Simulation summary

hybrid DFT (HSE06) gives GeO2 in #87 a computed direct gap Eg^dir of 4.38 eV. Measurements on GeO2 (rutile, P42/mnm) find an optical gap of 5.35 eV (direct-allowed transition).
hybrid DFT (HSE06) predicts that ZnBiO3 in #146 has a computed direct gap Eg^dir of 2.46 eV, a mass per unit volume of 8.33 g/cm^3 and an energy above the convex hull of competing phases of 89 meV/atom.
hybrid DFT (HSE06) gives Nb20GdLaLi2O32 in #1 a computed direct gap Eg^dir of 1.16 eV.
hybrid DFT (HSE06) predicts that CaB2O4-I has a computed direct gap Eg^dir of 7.31 eV.
hybrid DFT (HSE06) predicts that SnBaN2 in #166 has a computed direct gap Eg^dir of 1.94 eV and a computed energy gap including spin-orbit interaction of 1.79 eV.
hybrid DFT (HSE06) gives La3SbO7 in #63 a computed direct gap Eg^dir of 5.05 eV, a mass per unit volume of 6.56 g/cm^3 and an energy above the convex hull of competing phases of -60 meV/atom.
HSE06+D3 gives WO3 in Pnma a computed direct gap Eg^dir of 3.66 eV, a computed energy gap including spin-orbit interaction of 2.69 eV, a mass per unit volume of 7.70 g/cm^3 and an energy above the convex hull of competing phases of 92 meV/atom. In the lab, WO3 (P21/c) shows a smallest direct gap of 3.5 eV (direct optical gap, photoelectrochemical) and a density of 7.16 g/cm³ (specific gravity). In the lab, WO3 (monoclinic I (γ-WO3), P21/c) shows a band gap of 2.71 eV (powder, quasi-cubic crystals, mixed {002}, {200}, {020} facets).
hybrid DFT (HSE06) predicts that BiNaSiO5 in #62 has a computed direct gap Eg^dir of 2.09 eV.
HSEsol gives CuCsS4 in #19 a computed direct gap Eg^dir of 2.93 eV, a computed energy gap including spin-orbit interaction of 2.91 eV, a mass per unit volume of 3.48 g/cm^3 and an energy above the convex hull of competing phases of -28 meV/atom.
DFT (r2SCAN) predicts that Ga2Hg3S6 in #4 (no spin) has a computed direct gap Eg^dir of 1.41 eV.
hybrid DFT (HSE06) predicts that Al2Ge3O9 in #10 has a computed direct gap Eg^dir of 4.49 eV, a computed energy gap including spin-orbit interaction of 4.49 eV, a mass per unit volume of 5.19 g/cm^3 and an energy above the convex hull of competing phases of 16 meV/atom.
hybrid DFT (HSE06) predicts that β-MnS has a computed direct gap Eg^dir of 3.39 eV.
r2SCAN+rVV10 predicts that BiMg2I in #156 has a computed direct gap Eg^dir of 1.14 eV.
hybrid DFT (HSE06) gives In4Zn5N6 in #166 a computed direct gap Eg^dir of 0.81 eV.
DFT (r2SCAN) gives NaInTe in Cmcm a computed direct gap Eg^dir of 0.25 eV and a computed energy gap including spin-orbit interaction of 0.13 eV.
hybrid DFT (HSE06) gives LuNb11O29 in P1 a computed direct gap Eg^dir of 3.71 eV, a computed energy gap including spin-orbit interaction of 3.49 eV, a mass per unit volume of 4.79 g/cm^3 and an energy above the convex hull of competing phases of 16 meV/atom.
hybrid DFT (HSE06) gives GaAlN2 in R3m a computed direct gap Eg^dir of 3.88 eV, a computed energy gap including spin-orbit interaction of 3.88 eV, a mass per unit volume of 4.76 g/cm^3 and an energy above the convex hull of competing phases of 24 meV/atom.
hybrid DFT (HSE06) gives GaCrV3MoO9 in P321 a computed direct gap Eg^dir of 2.12 eV and a mass per unit volume of 5.61 g/cm^3.
hybrid DFT (HSE06) predicts that KCuPtS3 in Cmcm has a computed direct gap Eg^dir of 0.72 eV, a mass per unit volume of 5.32 g/cm^3 and an energy above the convex hull of competing phases of 150 meV/atom.
hybrid DFT (HSE06) predicts that CaBaRbTeO5F in #129 has a computed direct gap Eg^dir of 4.38 eV and a computed energy gap including spin-orbit interaction of 4.38 eV.
r2SCANh gives Mg7Zn3Ni5O15 in P1 a computed direct gap Eg^dir of 4.45 eV, a mass per unit volume of 5.41 g/cm^3 and an energy above the convex hull of competing phases of 22 meV/atom.
DFT (r2SCAN) predicts that Bi2MgCa3I2 in #9 has a computed direct gap Eg^dir of 1.58 eV and a computed energy gap including spin-orbit interaction of 1.17 eV.
hybrid DFT (HSE06) gives HoSeCl in #59 (remark: 4f levels left out) a computed direct gap Eg^dir of 3.17 eV and a computed energy gap including spin-orbit interaction of 3.04 eV.
hybrid DFT (HSE06) gives CaMg3Te4 in R-3m a computed direct gap Eg^dir of 2.79 eV.
hybrid DFT (HSE06) gives Hg2K4PoSe in #141 a computed direct gap Eg^dir of 2.10 eV and a computed energy gap including spin-orbit interaction of 1.61 eV.
hybrid DFT (HSE06) gives SrGeO3 in #221 a computed direct gap Eg^dir of 2.73 eV and a computed energy gap including spin-orbit interaction of 2.01 eV. Measurements on it find a smallest direct gap of 3.5 eV (cubic perovskite) and a band gap of 2.7 eV (cubic perovskite).
r2SCAN+rVV10 gives GaP6N11 in #8 a computed direct gap Eg^dir of 2.20 eV.
hybrid DFT (HSE06) predicts that Sc2La3Si3O9N3 in #167 has a computed direct gap Eg^dir of 1.78 eV, a computed energy gap including spin-orbit interaction of 1.78 eV, a mass per unit volume of 5.12 g/cm^3 and an energy above the convex hull of competing phases of 131 meV/atom.
hybrid DFT (HSE06) predicts that CdSiSb2 in #122 has a computed direct gap Eg^dir of 0.84 eV.
hybrid DFT (HSE06) gives CsGa2RuO6 in Cmcm a computed direct gap Eg^dir of 2.47 eV.
hybrid DFT (HSE06) predicts that Yb2Mo3O12 in P-421m has a computed direct gap Eg^dir of 4.63 eV and a computed energy gap including spin-orbit interaction of 4.39 eV.
hybrid DFT (HSE06) gives Cs12Bi3CuO11 in P1 a computed direct gap Eg^dir of 2.61 eV and a computed energy gap including spin-orbit interaction of 2.55 eV.